DFT results

When RhSn2 (I4/mcm) ((110) biaxial strain, ε = +1%) is calculated with DFT (r2SCAN), the density of states within about 0.2 eV of the Fermi level is 0.391 states/eV per atom, the energy relative to the unstrained cell is 2.206 meV/atom and the mean in-plane stress, positive in tension is 2.011 GPa.
When Ru7Pt (P4/mmm) is calculated with DFT (LDA), the density of states within about 0.2 eV of the Fermi level is 0.997 states/eV per atom.
When trichromium dicarbide (Cmcm) (ε_[010] = -1.2%, uniaxial) is calculated with HLE17, the density of states within about 0.2 eV of the Fermi level is 0.875 states/eV per atom.
We ran TPSS on VPt2S6 (P-3m1) and found that its density of states within about 0.2 eV of the Fermi level is 0.281 states/eV per atom, its spin polarisation near the Fermi level is 70.90 % and its largest spin moment on one atom is 1.228 μB.
We ran WC on Nb8Ga (I4/mmm) and found that its density of states within about 0.2 eV of the Fermi level is 1.007 states/eV per atom.
When neptunium phosphide (Pm-3m) is calculated with WC, the density of states within about 0.2 eV of the Fermi level is 1.909 states/eV per atom, the mean Fermi velocity is 1.740 10⁵ m/s, the spin polarisation near the Fermi level is 84.93 % and the largest spin moment on one atom is 3.494 μB. In the lab, NpP (Fm-3m) shows an ordered moment of 2.2 μB (for Np).
When LaGaPBi (C2221) is calculated with DFT-PBEsol (remark: doubtful), the density of states within about 0.2 eV of the Fermi level is 0.051 states/eV per atom.
We ran SCAN+rVV10 on CoNi2Si4 (R-3m) (on the lattice of PtNi2Si4) and found that its density of states within about 0.2 eV of the Fermi level is 0.395 states/eV per atom.
When TiZr2C2 (Immm) ((001) biaxial strain, ε = +2%) is calculated with hybrid DFT (HSE06), the density of states within about 0.2 eV of the Fermi level is 0.397 states/eV per atom, the energy relative to the unstrained cell is 14.94 meV/atom and the mean in-plane stress, positive in tension is 8.078 GPa.
We ran DFT-PBEsol on CoPtRu2Si5 (P3m1) (same cell size and shape as CoPtNi2Si5) and found that its density of states within about 0.2 eV of the Fermi level is 0.554 states/eV per atom.
When PdCu2Sn4 (C2/m) is calculated with r2SCAN+SOC, the density of states within about 0.2 eV of the Fermi level is 0.327 states/eV per atom.
We ran DFT-PBEsol on Nb5Ru (P4/mmm) ((001) biaxial strain, ε = -2%) and found that its density of states within about 0.2 eV of the Fermi level is 0.709 states/eV per atom, its energy relative to the unstrained cell is 16.72 meV/atom and its mean in-plane stress, positive in tension is -7.612 GPa.
We ran revTPSS on Sb3Ga2N5 (I-4m2) and found that its density of states within about 0.2 eV of the Fermi level is 0.224 states/eV per atom.
When MgPd2Ag (F-43m) is calculated with DFT (LDA), the density of states within about 0.2 eV of the Fermi level is 0.345 states/eV per atom and the mean Fermi velocity is 7.475 10⁵ m/s.
We ran DFT (r2SCAN) on TaMo2B2 (P4/mbm) (+2.4% biaxial strain in the (001) plane, other dimensions held) and found that its density of states within about 0.2 eV of the Fermi level is 0.513 states/eV per atom and its mean in-plane stress, positive in tension is 15.54 GPa.
We ran PBEsol+SOC on Mn3PbGe2 (P6/mmm) and found that its density of states within about 0.2 eV of the Fermi level is 0.480 states/eV per atom, its largest spin moment on one atom is 2.019 μB and its largest orbital moment on one atom, in size is 0.020 μB.
When TaCo (Pm-3m) ((001) biaxial strain, ε = -1%) is calculated with SOGGA (remark: not the ground state), the density of states within about 0.2 eV of the Fermi level is 1.394 states/eV per atom, the mean Fermi velocity is 2.608 10⁵ m/s, the spin polarisation near the Fermi level is -8.80 %, the largest spin moment on one atom is 1.150 μB, the magnetocrystalline anisotropy (positive for an easy axis) is 0.255 meV/atom and the magnetocrystalline anisotropy per volume (positive for an easy axis) is 2.935 MJ/m³.
We ran DFT-PBEsol on Mo6SnPb (Pm-3) ((001) biaxial strain, ε = -0.75%) and found that its density of states within about 0.2 eV of the Fermi level is 0.584 states/eV per atom, its energy relative to the unstrained cell is 2.727 meV/atom and its mean in-plane stress, positive in tension is -3.509 GPa.
When Hf3Co2Ni3 (P-62m) is calculated with hybrid DFT (HSE06), the density of states within about 0.2 eV of the Fermi level is 0.415 states/eV per atom.
When V2Cu3Ni3 (Pmmm) is calculated with DFT-PBEsol, the density of states within about 0.2 eV of the Fermi level is 1.282 states/eV per atom, the spin polarisation near the Fermi level is 77.34 % and the largest spin moment on one atom is 1.596 μB.
When Si4CSn3 (R3m) (under 3 GPa) is calculated with MS1, the density of states within about 0.2 eV of the Fermi level is 0.114 states/eV per atom.
When Cs2RbTaOF5 (I4mm) is calculated with rVV10 (remark: doubtful: a missing or small moment may come from starting with too little spin, or none), the density of states within about 0.2 eV of the Fermi level is 0.571 states/eV per atom.
When Y3Mg4Al2 (C2/m) (same cell size and shape as Y3In4Al2) is calculated with DFT (r2SCAN), the density of states within about 0.2 eV of the Fermi level is 0.696 states/eV per atom.
When Ag5Au2 (I4/mmm) is calculated with r2SCAN+SOC, the density of states within about 0.2 eV of the Fermi level is 0.274 states/eV per atom.
When WC-type ruthenium monoboride (ε_[11-20] = +0.8%, uniaxial) is calculated with TPSS, the density of states within about 0.2 eV of the Fermi level is 0.284 states/eV per atom and the mean Fermi velocity is 6.501 10⁵ m/s.
We ran LAK on Ru3Ni2Al5 (P2/m) (+1.5% biaxial strain parallel to (001), zero out-of-plane strain) and found that its density of states within about 0.2 eV of the Fermi level is 0.221 states/eV per atom.
We ran HSE12s on WPd6Au2 (C2/m) and found that its density of states within about 0.2 eV of the Fermi level is 0.537 states/eV per atom.
When Bi2RuFeO6 (P4/mmm) (under 20 GPa) is calculated with DFT-PBEsol, the density of states within about 0.2 eV of the Fermi level is 0.675 states/eV per atom, the spin polarisation near the Fermi level is -53.41 % and the largest spin moment on one atom is 1.744 μB.
When Ru3MoN2 (P3m1) (same cell size and shape as Ta3MoN2) is calculated with MS1 (remark: doubtful: a control may not isolate what it is meant to, or may not be quite as described), the density of states within about 0.2 eV of the Fermi level is 0.596 states/eV per atom.
We ran DFT (LDA) on ScPt2Cd (P4/mmm) and found that its density of states within about 0.2 eV of the Fermi level is 0.277 states/eV per atom and its mean Fermi velocity is 7.444 10⁵ m/s.
We ran BLYP on SrPt2GaAl (I-4m2) and found that its density of states within about 0.2 eV of the Fermi level is 0.464 states/eV per atom.
We ran hybrid DFT (HSE06) on Fe5B2 (Cmmm) and found that its density of states within about 0.2 eV of the Fermi level is 0.261 states/eV per atom, its spin polarisation near the Fermi level is -27.27 % and its largest spin moment on one atom is 3.039 μB.